PBEsol predicts that a neutral missing germanium atom (next to 1 C) in Ge3C (#186) (supercell size: 32 atoms) (remark: doubtful) has a density of states within about 0.4 eV of the Fermi level of 0.208 states/eV per atom.

LDA gives a neutral ruthenium antisite on the aluminum site in AlRu2Nb (#225) (supercell size: 32 atoms) a density of states within about 0.4 eV of the Fermi level of 0.346 states/eV per atom.

PBEsol gives Rh2CuN2Cl2 (#160) a density of states within about 0.4 eV of the Fermi level of 0.431 states/eV per atom.

As measured, MnSn2 (I4/mcm) has an ordered moment of 2.33 μB (for Mn, neutron diffraction). LDA gives manganese distannide (MnSn2) (#140) a density of states within about 0.4 eV of the Fermi level of 0.664 states/eV per atom, a spin polarisation near the Fermi level of -24.82 % and a largest spin moment on one atom of 2.887 μB.

r2SCAN+rVV10 gives a bismuth-for-titanium substitution in layered TiLiO2 (#166) (14.3% Bi substitution) (remark: doubtful) a density of states within about 0.4 eV of the Fermi level of 0.376 states/eV per atom.

TPSS gives Ti5CN4 (I4/m) a density of states within about 0.4 eV of the Fermi level of 0.382 states/eV per atom.

PBE gives CrB-type zirconium monosilicide a density of states within about 0.4 eV of the Fermi level of 0.336 states/eV per atom.

LDA gives a neutral zirconium antisite on the niobium site in NbZrCN (#160) (supercell size: 28 atoms) a density of states within about 0.4 eV of the Fermi level of 0.305 states/eV per atom.

PW91 gives Al substituting for Si (next to 2 Ge, 4 Ti and 3 Zr) in ZrTiSiGe (Pm) (25% Al) a density of states within about 0.4 eV of the Fermi level of 0.424 states/eV per atom.

PBE+D3(BJ) gives WVS4 (P-6m2) a density of states within about 0.4 eV of the Fermi level of 0.296 states/eV per atom, a spin polarisation near the Fermi level of -19.17 % and a largest spin moment on one atom of 0.605 μB.

PBEsol gives a neutral missing silicon atom (next to 6 Co, 1 Cr and 6 Si) in Co3CrSi4 (#146) (supercell size: 32 atoms) a density of states within about 0.4 eV of the Fermi level of 0.852 states/eV per atom, a spin polarisation near the Fermi level of -6.09 % and a largest spin moment on one atom of 1.251 μB.

r²SCAN predicts that a neutral N vacancy in ScCu2N2I (P-6m2) (24-atom cell) has a density of states within about 0.4 eV of the Fermi level of 0.456 states/eV per atom.

r²SCAN gives P substituting for C (site 2 of 4) in NbSi2C3 (R3) (1 in 12) a density of states within about 0.4 eV of the Fermi level of 0.282 states/eV per atom.

TPSS gives a neutral missing silicon atom (site 5 of 5) in W2NbGeSi5 (#8) (supercell size: 27 atoms) a density of states within about 0.4 eV of the Fermi level of 0.354 states/eV per atom.

PBE gives a gallium-for-arsenic substitution in modderite (cobalt arsenide) (site fraction 1/16) a density of states within about 0.4 eV of the Fermi level of 0.537 states/eV per atom, a net spin moment of the cell of 2.751 μB and a largest spin moment on one atom of 0.210 μB.

PBEsol gives an antimony-for-tin substitution (next to 4 Sn) in ordered Si0.5Sn0.5 (#160) (site fraction 1/16) a density of states within about 0.4 eV of the Fermi level of 0.171 states/eV per atom.

r2SCAN+SOC predicts that SnSi5C3Ge3 (#1) has a density of states within about 0.4 eV of the Fermi level of 0.087 states/eV per atom.

TPSS predicts that a carbon-for-boron substitution in AlB2-type yttrium diboride (25% C substitution) has a density of states within about 0.4 eV of the Fermi level of 0.251 states/eV per atom.

WC predicts that Ba2Pd7Hg3O14 (C2/m) has a density of states within about 0.4 eV of the Fermi level of 0.188 states/eV per atom.

MS2 gives a sulfur-for-nitrogen substitution (next to 2 Nb and 4 Ta) in Nb2TaN3 (#38) (16.7% S substitution) a density of states within about 0.4 eV of the Fermi level of 0.188 states/eV per atom.

PBEsol gives a neutral missing lanthanum atom in AuLaGe (#186) (supercell size: 24 atoms) a density of states within about 0.4 eV of the Fermi level of 0.454 states/eV per atom.

PBEsol gives titanium nitride (TiN) a density of states within about 0.4 eV of the Fermi level of 0.396 states/eV per atom.

PBEsol gives a neutral V vacancy (site 2 of 2) in NbV3O8 (Cmmm) (24-atom cell) a density of states within about 0.4 eV of the Fermi level of 0.336 states/eV per atom, a spin polarisation near the Fermi level of 58.92 %, a net spin moment of the cell of 2.84 μB and a largest spin moment on one atom of 0.701 μB.

PBEsol predicts that In3Au2Sb (#160) (remark: doubtful) has a density of states within about 0.4 eV of the Fermi level of 0.317 states/eV per atom.

PBE gives MoNbS2Se2 (#187) (remark: doubtful) a density of states within about 0.4 eV of the Fermi level of 0.429 states/eV per atom.

PBEsol gives an arsenic-for-silicon substitution (site 1 of 4) in ordered TiSi0.5Ge0.5 (#6) (site fraction 1/8) a density of states within about 0.4 eV of the Fermi level of 0.596 states/eV per atom.

r²SCAN gives anti-NiAs-type niobium nitride a density of states within about 0.4 eV of the Fermi level of 0.182 states/eV per atom.

PBE predicts that ordered Sn0.875Si0.125 (#121) has a density of states within about 0.4 eV of the Fermi level of 0.458 states/eV per atom.

r²SCAN predicts that Sn3Eu (#123) has a density of states within about 0.4 eV of the Fermi level of 0.652 states/eV per atom and a largest spin moment on one atom of 6.806 μB.

PBE+D3(BJ) predicts that a neutral Ti vacancy in TiPtSe4 (P-3m1) (24-atom cell) has a density of states within about 0.4 eV of the Fermi level of 0.387 states/eV per atom.

LDA gives Sb substituting for Te (site 2 of 4) in TaW3Se4Te4 (P3m1) (1 in 12) a density of states within about 0.4 eV of the Fermi level of 0.422 states/eV per atom.

LAK gives Ti2TaC2Si (#187) a density of states within about 0.4 eV of the Fermi level of 0.358 states/eV per atom.